Computed values

## Pb5S2Se2Te (R-3m), (11-20) surface, 6.5 Å film
HSE03 results
remark: doubtful: the step to a band edge, which was taken from another method's bands, may not hold here
workfunction: 4.4 eV

## ZnAs (Pbca, orthorhombic)
BLYP+D3 results
V/N: 20 Å³/atom
experiment: volume = 19.46 Å³/atom (100 K, diffraction)

## MgZnI4 (P2/m, monoclinic), two-dimensional structure, 2 layers
rev-vdW-DF2 results
E_vac − E_CBM: 4.4 eV

## NbV, slab model of the (100) surface, about 8 Å thick, with Cr for the outermost V
GGA-PBE results
remark: doubtful
workfunction: 3.6 eV

## SiGe2N4 (Imma, orthorhombic)
TPSS results
remark: doubtful: it includes the strain energy of another functional's geometry
formation energy: -0.3 eV/atom

## CdZnW2O8 (P2, monoclinic), Vac_O^{×} defect (site 2 of 4), 24-atom cell
HSE06@PBE results
calculated maximum bandgap in the neighbourhood of the Fermi energy: 2.372 eV
calculated electronic gap between occupied and empty levels: 2.372 eV

## AgBiOTe(100) surface (P4/nmm, tetragonal), 8.1 Å film
GGA-PBEsol results
E_vac − E_CBM: 3.7 eV

## BaCaHfZrO6 (I-4, tetragonal)
DFT-LDA results
remark: doubtful: it includes the strain energy of another functional's geometry
formation energy: -3.8 eV/atom

## ScAl5N6(010) surface (C2/m, monoclinic), 13.2 Å film
LAK results
remark: doubtful: it includes the strain energy of another functional's geometry
surface formation energy: 3.6 J/m2

## VNbO4(100) surface (P-421m, tetragonal), 4.7 Å film
GGA-PBE results
DOS within ~0.2 eV of EF: 0.418 states/eV per atom
spin polarization near EF: 99.84 %
highest spin moment of any atom: 1.728 μB

## Pd2Au3(100) surface (C2/m, monoclinic), 4.0 Å film
GGA-PBEsol results
remark: doubtful
minimum atomic pair distance r_min: 2.715 Å

## Mg3HgTe4 (P-43m, cubic)
HSE03 results
remark: doubtful: it includes the strain energy of another functional's geometry
formation energy referenced to the F-43m phases of MgTe and HgTe: 6.056 meV/atom